First-principles data

BiSbTe3 [R3m, No. 160]; PBE+D3(BJ); lattice constant a: 4.330 Å; lattice constant c: 30.04 Å; density: 7.287 g/cm³; mean distance to the nearest neighbour: 3.064 Å; mean spacing of the layers: 10.01 Å
TiVP4O14 [P1, No. 1]; DFT-PBE; lattice constant a: 4.890 Å; lattice constant b: 6.956 Å; lattice constant c: 8.130 Å
GeSi2 [P3m1, No. 156], As_Si center (next to 4 Si), 1 in 16; DFT-PBEsol; lattice constant a: 3.909 Å; lattice constant c: 9.466 Å; mean distance from the doped site to its 4 nearest neighbours: 2.442 Å; change in volume per atom: 0.168 %
Zn2SnGeN4 [Pc, No. 7]; DFT-PBE; lattice constant a: 5.399 Å; lattice constant b: 6.670 Å; lattice constant c: 5.699 Å; density: 6.118 g/cm³; mean distance to the nearest neighbour: 1.969 Å; β of the conventional cell: 90.06 °
Ca2PbO4 [Pbam, No. 55]; DFT-PBE; lattice constant a: 5.884 Å; lattice constant b: 9.921 Å; lattice constant c: 3.419 Å; density: 5.846 g/cm³; mean distance to the nearest neighbour: 2.248 Å; shortest distance between two atoms: 2.159 Å [lab value: a = 5.832, b = 9.766, c = 3.375 Å (diffraction, on the paper's own axes)]
ordered W0.5Mo0.5 [Cmmm, No. 65]; DFT-PBE; lattice constant a: 3.173 Å; lattice constant b: 4.490 Å; lattice constant c: 4.482 Å
TiHfCN [R3m, No. 160], P_C center, 1 in 7; DFT-PBEsol; lattice constant a: 3.164 Å; lattice constant c: 15.38 Å; mean distance from the doped site to its 6 nearest neighbours: 2.392 Å; change in volume per atom: 3.467 %
ordered AlP0.25As0.75 [Amm2, No. 38], Te_P center, 1 in 8; DFT-PBEsol; lattice constant a: 3.991 Å; lattice constant b: 7.980 Å; lattice constant c: 11.26 Å; mean distance from the doped site to its 4 nearest neighbours: 2.694 Å; change in volume per atom: 0.857 %
PdIn [R-3m]; DFT-PBEsol; lattice constant a: 3.109 Å; lattice constant c: 12.73 Å
Hg3Zn3S4Se2 [P3m1]; DFT-PBEsol; lattice constant a: 4.012 Å; lattice constant c: 20.03 Å
Sb2Se2Te [R-3m, No. 166], As_Te center, 1 in 7; PBE+D3(BJ); lattice constant a: 4.080 Å; lattice constant c: 28.50 Å; mean distance from the doped site to its 6 nearest neighbours: 2.939 Å; change in volume per atom: -1.739 %
Li4CdP2 [R-3m, No. 166]; DFT-PBE; lattice constant a: 4.370 Å; lattice constant c: 24.37 Å; density: 2.499 g/cm³; mean distance to the nearest neighbour: 2.494 Å; shortest distance between two atoms: 2.417 Å
CeLaTe6 [Amm2]; PBE+D3(BJ); lattice constant a: 4.378 Å; lattice constant b: 4.367 Å; lattice constant c: 25.53 Å; density: 7.110 g/cm³; mean distance to the nearest neighbour: 3.159 Å; mean spacing of the layers: 12.76 Å
VReS4 [P-6m2], Sb substituting for S (next to 3 Re), 6.25% Sb; PBE+D3(BJ); lattice constant a: 3.130 Å; lattice constant c: 11.70 Å; mean distance from the doped site to its 3 nearest neighbours: 2.831 Å; change in volume per atom: 2.213 %
Sc2Ge2S5, N_S center (next to 6 Ge) in a sheet, 20% N; DFT-PBE; lattice constant a: 3.769 Å; height between the outermost atoms: 11.69 Å; mean distance from the doped site to its 6 nearest neighbours: 2.479 Å; change in area per atom: -4.775 %
BaSn5 [P6/mmm, No. 191], Ge_Sn center (4-fold site), 20% Ge; DFT-PBEsol; lattice constant a: 5.234 Å; lattice constant c: 7.047 Å; mean distance from the doped site to its 4 nearest neighbours: 2.967 Å; change in volume per atom: -4.338 %
HfWN2 [P-6m2, No. 187], O_N center, 12.5% O; DFT-PBE; lattice constant a: 2.953 Å; lattice constant c: 5.900 Å; mean distance from the doped site to its 6 nearest neighbours: 2.281 Å; change in volume per atom: 0.427 %
PdNiSi2 [P21, No. 4]; DFT-PBEsol; lattice constant a: 4.502 Å; lattice constant b: 4.822 Å; lattice constant c: 4.658 Å; density: 7.275 g/cm³; mean distance to the nearest neighbour: 2.402 Å; β of the conventional cell: 92.34 °
CdHg5Te6 [P1, No. 1], Bi_Hg center (site 2 of 5), 1 in 10; DFT-PBEsol; lattice constant a: 4.447 Å; lattice constant b: 7.656 Å; lattice constant c: 11.38 Å; mean distance from the doped site to its 4 nearest neighbours: 3.102 Å; change in volume per atom: -1.312 %
GeSi5 [P2/m, No. 10]; DFT-PBE; lattice constant a: 6.760 Å; lattice constant b: 3.904 Å; lattice constant c: 9.558 Å
HfTiN [Cmmm, No. 65]; DFT-PBEsol; lattice constant a: 6.948 Å; lattice constant b: 7.491 Å; lattice constant c: 3.122 Å; density: 9.824 g/cm³; mean distance to the nearest neighbour: 2.119 Å; shortest distance between two atoms: 2.084 Å
GaInAsSb [P3m1, No. 156]; DFT (LDA); lattice constant a: 4.261 Å; lattice constant c: 7.028 Å
Mg3S2Se [P3m1], Au substituting for Mg (next to 3 S and 1 Se), 1 in 12; DFT-PBEsol; lattice constant a: 4.041 Å; lattice constant c: 10.02 Å; mean distance from the doped site to its 4 nearest neighbours: 2.503 Å; change in volume per atom: -0.272 %
TiPBr [Pmmn, No. 59], Sn_Ti center, 1 in 8; PBE+D3(BJ); lattice constant a: 3.560 Å; lattice constant b: 4.894 Å; mean distance from the doped site to its 6 nearest neighbours: 2.629 Å